{"compound": "α-GeSe", "space_group": "Pnma", "system": "sheet, 2 layers", "method": "DFT (LDA)", "VBM depth below vacuum [eV]": 4.43, "lab value": "GeSe (orthorhombic (GeS-type, Pnma)): ionisation energy = 5.47 eV (photoemission)"}
{"compound": "hcp lithium (0001) surface", "system": "5.1 Å slab", "method": "DFT (LDA)", "remark": "doubtful: it includes the strain energy of another functional's geometry", "surface energy γ [J/m2]": 0.54}